Computed values

[r²SCAN+rVV10] NaBeF3 in P2_12_12_1, no. 19: computed band gap Eg = 8.13 eV
[r²SCAN] WGe2 in Pnma, no. 62: computed band gap Eg = 0.00 eV
[HSE] BaCd2P2 in P-3m1, no. 164: computed band gap Eg = 1.48 eV; vs measured: band gap 1.51 eV (extrapolated with Varshni's formula, for 0 K, by photoluminescence)
[r²SCAN] CuSi3P4 in I-42m, no. 121: computed band gap Eg = 0.00 eV
[optB86b-vdW] GeBrCl4 in P-3, no. 147: computed band gap Eg = 1.08 eV
[HSE] Sn2ClF3 in Cmcm, no. 63: computed band gap Eg = 3.71 eV
[G0W0 with spin-orbit coupling] MgAl2Se4 in R-3m, no. 166: computed band gap Eg = 2.75 eV
[HSE] Bi2TeO4Br2 in I4/mmm, no. 139: computed band gap Eg = 2.21 eV
[HSE] Li3GaAl2O6 in P4_32_12, no. 96: computed band gap Eg = 6.01 eV
[HSE] In2AsSeBr in Pmn2_1, no. 31: computed band gap Eg = 1.55 eV
[HSE] BaGe(BO3)2 in R-3, no. 148: computed band gap Eg = 6.15 eV
[HSE] LiSr2MnH6 in P-3m1, no. 164: computed band gap Eg = 2.96 eV
[HSE] matlockite-type BaBrF in P4/nmm, no. 129: computed band gap Eg = 6.09 eV; vs measured: optical gap 7.6 eV (excitation spectrum threshold)
[GW (G₀W₀@r²SCAN)] Ba2LaNbO6 in C2/m: computed band gap Eg = 4.87 eV
[HSE] Ca(OH)F in Pnma, no. 62: computed band gap Eg = 6.68 eV
[HSE] AgNbO3 in R3c, no. 161: computed band gap Eg = 3.49 eV; vs measured: AgNbO3 (Pbcm): band gap 2.8 eV (polycrystal, UV-vis absorption)